First-principles data

We ran MACE-MPA-0 (machine-learned potential) on Sr4PdPt3As4 (C2, No. 5) and found that its modulus of rigidity (Hill average) is 29.34 GPa, its VRH-averaged elastic modulus E is 76.89 GPa, its maximum phonon frequency at Γ (simulation cell) is 190.1 cm^-1, its formation energy referenced to the I41md phases of SrPtAs and SrPdAs is -4.224 meV/atom, its νH is 0.310 and its aggregate compressional wave velocity VP is 3.702 km s⁻¹. We ran HSE06 on BaAlSnH (P3m1) and found that its mean atomic volume is 24.3 Å^3/atom. When MgPd5As (P4/mmm, No. 123) is calculated with r²SCAN-L, the E_form is -0.48 eV per atom. When Mg2ZnCdTe4 (Pm, No. 6) is calculated with r²SCAN, the conduction-band effective mass is 0.17 m₀. When Cd2HgBeS4 (R3m) is calculated with HSE06, the calculated direct gap Eg,dir is 1.907 eV and the direction-averaged hole mass mh (harmonic mean) is 0.457 m₀. When Hf2Pt2S2Te5Se (Cm, No. 8) is calculated with BEEF-vdW, the E_form is -0.62 eV per atom. We ran WC on ordered CdSe0.5Te0.5 (P4/nmm, No. 129) and found that its E_form is -0.35 eV per atom. When Rb2ZrF4Cl2 (C2/m, No. 12) is calculated with HSE06, the θD from elastic constants is 181.9 K. When K2Li3I5 (C2/m) is calculated with GGA-PBEsol (remark: without LO-TO splitting), the highest phonon wavenumber at q = 0 (without LO–TO splitting) is 317 cm^-1. We ran HSE06+D3(BJ) on Zr3TiSe2Te6 (P2/m, No. 10) and found that its D(E) averaged from about 0.4 eV below to about 0.4 eV above EF is 0.222 states/eV per atom. When rhombohedral PbZrO3 (R3m) is calculated with HSE12s, the mean atomic volume is 14.5 Å^3/atom. When PbZrO3 (Pbam) is measured, the volume is 14.27 Å³/atom (100 K, diffraction). When In3GaTe10 (Cm) is calculated with rVV10, the mean atomic volume is 35.3 Å^3/atom. When GeSn2 (P3m1, No. 156) is calculated with GGA-PBEsol, the mean atomic volume is 30.8 Å^3/atom. We ran r²SCAN on InGa2B2P5 (R3m, No. 160) (at 1.5 GPa) and found that its mean atomic volume is 17.5 Å^3/atom. When Be2Cd2STe3 (P-4m2) is calculated with MS0, the direction-averaged hole mass mh (harmonic mean) is 0.298 m₀. We ran GGA-PBEsol on CrNb2CN2 (Immm, No. 71) (+3% biaxial strain in the (010) plane) and found that its mean atomic volume is 10.5 Å^3/atom.